Formula	Symmetry	experiment	Functional	Remark	net magnetization [μB/atom]
Er2Mn2Fe15	P63/mmc	-	r²SCAN	4f moments left out; the magnetic order is undecided	2.4
LiNbO3-type lead nickelate	-	-	HSE	-	0.0
Ba3F4P2	C222, orthorhombic	-	r²SCANh	-	0.0
manganese monogermanide	P2_13, cubic	saturation moment per atom = 1 μB (cubic B20 (FeSi type), ceramic, high-field magnetisation)	GGA-PBEsol	-	0.9
In2Ir	Fm-3m, cubic	-	r²SCAN	-	0.0
Br2CsMn2Sb	Cm, monoclinic	-	r²SCAN	the magnetic order is undecided	0.5
CoHfPdSn	F-43m, cubic	-	r²SCAN+rVV10	-	0.0
Ge2Mn6Si4Ta3Ti3	P-62m, hexagonal	-	r²SCAN	the magnetic order is undecided	0.0